Calculated properties

Task: estimate the SevenNet-0 (machine-learned potential) result for InGa3As2Sb2 (Cm).
Answer: elastic-constant Debye temperature T_D 198.9 K

Task: estimate the DFT-PBE result for the neutral point defect Ga_Sb in GaBNSb (P3m1) (36-atom cell).
Answer: DOS within ~0.4 eV of E_F 0.123 states/eV per atom

Q: What does WC give for Al substituting for Ga in InGaAs2 (P3m1) (under -1.5% of biaxial strain in the (0001) plane, 1 in 9) (remark: doubtful: it includes the strain energy of another functional's geometry)?
A: The substitution energy is -0.29 eV.

Task: estimate the DFT-PBEsol result for the (100) surface of SrSnP (P4/nmm) (10.8 Å film).
Answer: nearest-neighbor distance averaged over all atoms 2.632 Å, distance between the top and bottom atomic planes of the slab 8.610 Å and shortest nearest-neighbor distance 2.411 Å

Task: estimate the r²SCAN+SOC result for LaIrSi3 (I4mm).
Answer: DOS within ~0.4 eV of E_F 0.290 states/eV per atom

Q: What does DFT-PBEsol give for the point defect Mg_Al in InAlPAs (Pmm2) (1 in 8) (remark: doubtful)?
A: The substitution energy is 0.70 eV.

Task: estimate the PW91 result for the (110) surface of rock-salt SrTe (Fm-3m) (4.7 Å film) (remark: doubtful: it includes the strain energy of another functional's geometry).
Answer: surface energy γ 0.47 J m-2

Q: What does DFT-PBE give for AlTaO4 (110) (C2/m) (7.2 Å film)?
A: The surface energy γ is 0.76 J m-2.

Task: estimate the DFT (LDA) result for the point defect In_Si in Hf3Si3N8 (R3) (1 in 6).
Answer: total spin moment m_s of the cell 1 μB and maximum site-projected spin moment 0.333 μB

In experiments on MnNiO3 (R-3), the saturation moment per atom is 0.088 μB (298 K, room temperature, not ground state).
Task: estimate the DFT-PBE result for ilmenite-type MnNiO3 (R-3) (remark: not the ground state).
Answer: magnetic moment per atom 1.00 μ_B/atom

Task: estimate the DFT-PBEsol result for In3P2As (P3m1).
Answer: formation energy from the elements -0.19 eV per atom

Task: estimate the DFT-PBEsol result for Pb substituting for Zr in ZrMoN2 (P3m1) (1 in 9).
Answer: substitution energy 4.44 eV

Q: What does DFT-PBE give for Ge2Si3 (C2/m)?
A: The calculated largest energy gap near the Fermi level is 0.550 eV and the calculated gap between the highest occupied and lowest unoccupied levels is 0.550 eV.

Task: estimate the revPBE result for the (001) surface of WGe2 (I4/mmm) (12.4 Å film).
Answer: DOS within ~0.2 eV of E_F 0.724 states/eV per atom

Experiment gives CdS (P63mc) an electron affinity of 4.8 eV (single crystal, photoemission).
Q: What does DFT-PBEsol give for wurtzite CdS (11-20) (P63mc) (8.2 Å film)?
A: The CBM depth below vacuum is 4.26 eV.

Task: estimate the DFT-PBEsol result for the point defect Mo_In (site 2 of 3) in In3GaO6 (R3) (1 in 12).
Answer: lattice parameter a 5.393 Å, lattice parameter c 14.19 Å, average nearest-neighbor distance at the 6-coordinate dopant site 2.083 Å and ΔV_atom/V_atom -0.246 %

Q: What does mBJ give for the point defect Pb_In in cubic spinel CdIn2O4 (1 in 8)?
A: The calculated largest energy gap near the Fermi level is 2.059 eV and the calculated gap between the highest occupied and lowest unoccupied levels is 0.000 eV.

Q: What does r²SCAN+D3(BJ) give for the (110) surface of SrCd (Pm-3m) (16.9 Å film)?
A: The DOS within ~0.2 eV of E_F is 0.831 states/eV per atom.

Task: estimate the DFT-r2SCAN result for the neutral point defect V_Ga in spinel ZnGa2O4 (Fd-3m) (28-atom cell).
Answer: total spin moment m_s of the cell 3 μB and maximum site-projected spin moment 0.412 μB

Task: estimate the DFT-r2SCAN result for γ-TiCu (100) (4.7 Å film) (remark: doubtful: it includes the strain energy of another functional's geometry).
Answer: surface energy γ 2.25 J m-2

Q: What does DFT-PBEsol give for Hg2SSe (010) (Cm) (6.4 Å film)?
A: The CBM depth below vacuum is 4.47 eV.

When bulk InAs0.4Sb0.6 (alloy, F-43m) is measured, the optical gap is 0.1 eV (298 K, approximate composition of gap minimum; may be raised by Moss-Burstein shift, optical absorption).
Task: estimate the DFT-HSE06 result for the (11-20) surface of In5As2Sb3 (R3m) (4.5 Å film).
Answer: calculated band gap E_g 1.83 eV

Task: estimate the DFT (LDA) result for the (11-20) surface of 2H-CuInO2 (P63/mmc) (4.9 Å film).
Answer: surface energy γ 1.13 J m-2

Q: What does DFT-r2SCAN give for BiSbSeTe2 (Cm)?
A: The formation energy from the elements is -0.25 eV per atom.